crystal, symmetry, system, measured, functional, remark, result
LaNiZn, P-62m, -, -, r2SCAN, -, bulk modulus 74 GPa
orthorhombic SrPbO3, Pnma, -, -, "HSE06 (on a learned potential's structures, which DFT didn't relax again where its forces were small, with any size correction from that potential's own relaxations, and in HSE06's lattice)", here with no correction for the supercell's size, "migration barrier for interstitial Cu along the easiest path, by HSE06 0.457 eV"
Ag2MgSiTe4, "I-4, tetragonal", neutral Ag vacancy defect (v_Ag), -, r²SCAN+rVV10, -, change of the net moment by a vacancy 0.00 μB
ordered Mg0.5Hg0.25Zn0.25Se, "I-42m, tetragonal", -, -, "HSE06 with spin-orbit coupling where it matters, averaged at 300 K, over all directions", -, mean hole mass in HSE06 0.91 mₑ
intermetallic SrMg9Au2, "I41/amd, tetragonal", -, -, r2SCAN, -, bulk modulus 46 GPa
intermetallic HfZrIr (101), "Fmmm, orthorhombic", -, -, r2SCAN, -, surface energy 2.11 J/m²
ZrFeSb (zirconium iron antimonide), "F-43m, cubic", (331)-oriented surface, -, r2SCAN, -, surface energy 1.49 J/m²
chalcopyrite MgSnAs2, I-42d, -, -, r2SCAN, -, energy of the cheapest swap of two unlike atoms 0.78 eV
BaCu2SnS4 (barium copper tin sulfide), "P3121, trigonal", (11-21)-oriented surface, -, r²SCAN+rVV10, may be polar, surface energy 0.71 J/m²
O6PdSrTe (11-21), "P312, trigonal", -, -, r2SCAN, -, surface energy 1.28 J/m²
intermetallic CoGa2Al6 (10-10), "P-62m, hexagonal", spin-paired calculation, -, r2SCAN, -, surface energy 0.93 J/m²
BaMg2Bi2, P-3m1, -, volume = 33.63 Å³/atom (diffraction), r²SCANh, -, volume 34.2 Å³ per atom
Sr7Nb6O21, R-3, -, -, PBEsol, -, energy of formation -3.00 eV per atom
intermetallic MoZn, "Fd-3m, cubic", -, -, r2SCAN, -, energy of the cheapest swap of two unlike atoms 1.45 eV
BGa7N8, "Cm, monoclinic", -, -, "the study of doping limits (r²SCAN, against HSE06's band edges)", -, n-type doping limit below the conduction-band bottom 0.53 eV
GdInO3 (gadolinium indium oxide), "Ibca, orthorhombic", -, -, r2SCAN, -, shear modulus 54 GPa; Young's modulus 144 GPa